DFT results

When LuSc2ZnN (space group P4/mmm) is calculated with DFT (PBEsol) (remark: without LO-TO splitting), the highest zone-center phonon frequency is 462 cm-1.
We ran MACE-MPA-0 (machine-learned potential) on Ag7LaO12 (space group Im-3, no. 204) (remark: without LO-TO splitting) and found that its highest zone-center phonon frequency is 491 cm-1.
When Hf4NbWN6 (space group Amm2) is calculated with DFT (PBEsol) (remark: without LO-TO splitting), the highest zone-center phonon frequency is 658 cm-1.
When Y3SiN (space group Cmcm, no. 63) is calculated with PET-OMat-S (machine-learned potential) (remark: without LO-TO splitting), the highest zone-center phonon frequency is 378 cm-1.
When Sc4P3Bi (space group Pm-3m, no. 221) is calculated with SOGGA11 (remark: without LO-TO splitting), the highest zone-center phonon frequency is 318 cm-1.
We ran MACE-MPA-0 (machine-learned potential) on ordered HgS0.25Se0.75 (space group C2/m, no. 12) (remark: without LO-TO splitting) and found that its highest zone-center phonon frequency is 158 cm-1.
We ran MACE-MPA-0 (machine-learned potential) on RuCo2Si4 (space group R-3m) (remark: without LO-TO splitting) and found that its highest zone-center phonon frequency is 396 cm-1.
We ran PET-OMat-S (machine-learned potential) on Cu7Pd2 (space group P-31m) (remark: without LO-TO splitting) and found that its highest zone-center phonon frequency is 230 cm-1.
When Co4NiCu (space group P-6) is calculated with DFT-LDA (remark: without LO-TO splitting), the highest zone-center phonon frequency is 316 cm-1.
We ran PET-OMat-S (machine-learned potential) on SnInCu (space group F-43m, no. 216) (remark: without LO-TO splitting) and found that its highest zone-center phonon frequency is 133 cm-1.
When Hf3VN (space group C2/m) is calculated with PET-OMAD-S (machine-learned potential) (remark: without LO-TO splitting), the highest zone-center phonon frequency is 657 cm-1.
When Fe4WV5 (space group P4/mmm, no. 123) is calculated with rVV10 (remark: without LO-TO splitting), the highest zone-center phonon frequency is 320 cm-1.
We ran DFT (PBEsol) on Fe2Ni9Pb (space group P4/mmm) (remark: without LO-TO splitting) and found that its highest zone-center phonon frequency is 285 cm-1.
When Hg5MgS6 (space group C222, no. 21) is calculated with DFT (PBEsol) (remark: without LO-TO splitting), the highest zone-center phonon frequency is 336 cm-1.
We ran DFT (r2SCAN) on scandium antimonide (space group P4/mmm, no. 123) (remark: without LO-TO splitting) and found that its highest zone-center phonon frequency is 149 cm-1.
We ran hybrid DFT (HSE06) on RuNb7 (space group Im-3m, no. 229) (remark: without LO-TO splitting) and found that its highest zone-center phonon frequency is 246 cm-1.
We ran SevenNet-l3i5 (machine-learned potential) on Zn2Hg2S3Te (space group R3m, no. 160) (remark: without LO-TO splitting) and found that its highest zone-center phonon frequency is 313 cm-1.
We ran MACE-MPA-0 (machine-learned potential) on magnesium orthogermanate (space group Imma, no. 74) (remark: without LO-TO splitting) and found that its highest zone-center phonon frequency is 746 cm-1. Experiment gives Mg2GeO4 (Fd-3m) a highest zone-centre phonon of 777 cm⁻¹ (powder, Raman).
When TaCd2N3 (space group C2/m, no. 12) is calculated with DFT (PBEsol) (remark: without LO-TO splitting), the highest zone-center phonon frequency is 663 cm-1.
We ran PET-OMat-S (machine-learned potential) on Al6Pd2CaSr (space group Amm2, no. 38) (remark: without LO-TO splitting) and found that its highest zone-center phonon frequency is 314 cm-1.
When ZnMg2O3 (space group I4/mmm, no. 139) (+1% (100) biaxial strain, out-of-plane dimension fixed) is calculated with DFT (PBEsol) (remark: without LO-TO splitting), the highest zone-center phonon frequency is 544 cm-1.
When CuCoRuTa (space group Pmmm, no. 47) is calculated with DFT (PBEsol) (remark: without LO-TO splitting), the highest zone-center phonon frequency is 270 cm-1.
When Mg2Ni3Pt3 (space group Pmmm, no. 47) is calculated with DFT (PBEsol) (remark: without LO-TO splitting), the highest zone-center phonon frequency is 345 cm-1.
We ran DFT (PBEsol) on delafossite copper indium oxide (space group R-3m, no. 166) (remark: without LO-TO splitting) and found that its highest zone-center phonon frequency is 655 cm-1. Measurements on it find a highest zone-centre phonon of 678 cm⁻¹ (3-layer polytype, powder, Raman).